DFT results

| Formula | Space group | experiment | Functional | Remark | Result |
|---|---|---|---|---|---|
| L12-ordered Fe3Pt | - | a = 3.87 Å (diffraction) | vdW-DF2 | - | unit cell dimension a 3.834 Å |
| BaCoF4 | Cmc2_1, #36 | a = 4.21 Å (on the paper's own axes) | r2SCAN+D3 | - | unit cell dimension a 4.198 Å; b 14.399 Å; c-axis lattice parameter 5.817 Å |
| perovskite LaRhO3 | - | a = 5.7, b = 7.897, c = 5.524 Å (294 K, diffraction, on the paper's own axes) | BEEF-vdW | - | unit cell dimension a 5.870 Å; b 7.971 Å; c-axis lattice parameter 5.564 Å |
| L12 ScPt3 | Pm-3m | a = 3.954 Å (Cu3Au type) | rVV10 | - | unit cell dimension a 4.046 Å |
| LuCo3 | R-3m, #166 | a = 4.955, c = 24.101 Å (PuNi3 type, X-ray diffraction) | vdW-DF2 | - | unit cell dimension a 5.041 Å; c-axis lattice parameter 24.579 Å |
| CsCl-type TmZn | - | a = 3.516 Å (CsCl type, 298 K) | DFT (PBE) | - | unit cell dimension a 3.520 Å |
| D03 Fe3Al | - | a = 5.791 Å (D0_3) | DFT-LDA | - | unit cell dimension a 5.541 Å |
| Cu6Sn5 | C2/c | a = 11.022, b = 7.282, c = 9.827 Å (on the paper's own axes) | vdW-DF3-opt2 | - | unit cell dimension a 11.047 Å; b 7.321 Å; c-axis lattice parameter 9.891 Å; angle between the a and c axes 98.68 degrees |
| szomolnokite (FeSO4·H2O) | - | a = 7.086, b = 7.55 Å (295 K, synchrotron powder X-ray diffraction, on the paper's own axes) | BEEF-vdW | - | unit cell dimension a 7.127 Å; b 7.779 Å; c-axis lattice parameter 7.800 Å; angle between the a and c axes 115.43 degrees |
| BeBr2 | Ibam | a = 5.569, b = 10.405, c = 5.543 Å (diffraction, on the paper's own axes) | RPBE | it relaxed far from the starting structure | unit cell dimension a 7.052 Å; b 12.778 Å; c-axis lattice parameter 5.655 Å |
| Gd4GaSbS9 | Aea2, #41 | a = 13.573, b = 13.896, c = 14.098 Å (293 K, diffraction, on the paper's own axes) | r2SCAN+D3 | - | unit cell dimension a 13.531 Å; b 13.881 Å; c-axis lattice parameter 14.093 Å |
| C15 TaV2 | Fd-3m, #227 | a = 7.16 Å (diffraction) | B3LYP | - | unit cell dimension a 7.131 Å |
| L12 ZrRh3 | - | a = 3.927 Å (Cu3Au type) | DFT (r2SCAN) | - | unit cell dimension a 3.930 Å |
| RbBiGeS4 | P21/c | - | RPBE | it relaxed far from the starting structure | unit cell dimension a 6.953 Å; b 7.567 Å; c-axis lattice parameter 18.785 Å; angle between the a and c axes 106.41 degrees |
| Na2CdGe2Se6 | Cc | - | hybrid DFT (HSE06) | - | unit cell dimension a 7.765 Å; b 13.308 Å; c-axis lattice parameter 12.260 Å; angle between the a and c axes 98.89 degrees |
| Sr4V2O4(Se2O5)(SeO3)4 | Fdd2, #43 | a = 12.158, b = 25.161 Å (single crystal, 296 K, single-crystal X-ray diffraction, on the paper's own axes) | DFT (PBEsol) | - | unit cell dimension a 12.066 Å; b 25.332 Å; c-axis lattice parameter 12.815 Å |
| phenakite-type Li2BeF4 | - | a = 13.281, c = 8.888 Å (X-ray diffraction) | vdW-DF3-opt2 | - | unit cell dimension a 13.335 Å; c-axis lattice parameter 8.927 Å |
| Cr2(SO4)3 | R-3, #148 | a = 8.124, c = 21.944 Å (diffraction) | PBE0 | - | unit cell dimension a 8.189 Å; c-axis lattice parameter 22.047 Å |
| ScSI | Pmmn, #59 | - | DFT (PBEsol) | - | unit cell dimension a 3.854 Å; b 5.044 Å; c-axis lattice parameter 9.065 Å |
| zincblende ZnTe | - | a = 6.101 Å | BLYP | - | unit cell dimension a 6.315 Å |
| Eu2ZnGe2OS6 | P-421m | a = 9.397, c = 6.159 Å (powder XRD) | DFT-LDA | - | unit cell dimension a 9.154 Å; c-axis lattice parameter 5.961 Å |
| hexagonal ReB2 | - | a = 2.899, c = 7.475 Å (powder, 300 K, X-ray diffraction) | DFT (PBE) | - | unit cell dimension a 2.910 Å; c-axis lattice parameter 7.497 Å |
| NdVO4 | I41/amd | a = 7.331, c = 6.436 Å (zircon, powder XRD Rietveld) | vdW-DF2 | - | unit cell dimension a 7.496 Å; c-axis lattice parameter 6.601 Å |
| CeRu2Si2 | I4/mmm | a = 4.185, c = 9.794 Å (diffraction) | DFT (PBEsol) | - | unit cell dimension a 4.154 Å; c-axis lattice parameter 9.599 Å |